DFT results

crystal, space group, case, functional, remark, result, experiment
lithium vanadium niobium oxide (Li2VNbO6), R3, fixed Li2TaNbO6 cell, PBE, -, directional harmonic mean hole mass ⟨1/mh*⟩⁻¹ 2.621 m_0, -
barium zirconium titanium oxide (Ba3ZrTi2O9), P4/mmm, -, PBE, -, average volume per atom 14.0 A^3/atom, -
zinc blende lithium fluoride, F-43m, -, PBEsol, -, heat of formation -2.92 eV/atom, "LiF (Fm-3m): formation enthalpy -616.9 kJ/mol (298 K, NIST-JANAF thermochemical tables)"
SnPb5S4Se2, C2/m, -, PBE, -, average volume per atom 27.7 A^3/atom, -
K4SbTaO6, P3, -4.5% uniaxial strain along [0001], r2SCAN, -, theoretical lowest direct bandgap 3.710 eV, -
RbBr2F, P4/mmm, -, PET-MAD-S 1.6 (machine-learned potential), -, Hill shear modulus 5.69 GPa; E_VRH 15.63 GPa; C11 29.85 GPa; C12 9.63 GPa; C13 8.19 GPa; C33 95.46 GPa, -
ilmenite-type sodium metaniobate, -, uniaxially strained by -2% along [11-20], PBE, -, average volume per atom 13.2 A^3/atom, unstrained NaNbO3 (R-3): volume 12.83 Å³/atom (diffraction)
cobalt nickel silicide (CoNiSi2), Pmm2, "-1.5% uniaxial deformation along [001], cell otherwise fixed", PBEsol, -, magnetic moment per atom 0.06 μB per atom, -
AlOCl, Pmmn, -, HSE06@PBE, -, theoretical lowest direct bandgap 7.451 eV, -
quaternary Heusler SnNiCoMn, F-43m, -, rVV10, -, heat of formation -0.06 eV/atom, -
Cu4BN2Cl, P4/mmm, -, SCAN, -, theoretical bandgap 0.00 eV, -
α-cristobalite-like carbon dioxide, -, (001) plane strained biaxially by -3.6%, PBEsol, -, directional harmonic mean hole mass ⟨1/mh*⟩⁻¹ 1.402 m_0; strain energy per atom 22.97 meV atom⁻¹; average in-plane stress (σxx + σyy)/2 (tensile > 0) -13.51 GPa, -
SrMnSO2, P4/mmm, -, PET-OMat-S (machine-learned potential), not the ground state; without LO-TO splitting, maximum zone-center phonon frequency (no LO-TO splitting) 364 1/cm, -
TiMoC, R3m, -, WC, -, average volume per atom 12.5 A^3/atom, -
intermetallic AuCu3Sn4, P2/m, uniaxially strained by +3% along [100], vdW-DF-cx, -, theoretical bandgap 0.00 eV, -
Pd3Bi2Se2, C2/m, +1% biaxial strain in the (010) plane, MACE-MPA-0 (machine-learned potential), -, strain energy per atom 1.149 meV atom⁻¹; average in-plane stress (σxx + σyy)/2 (tensile > 0) 0.790 GPa, -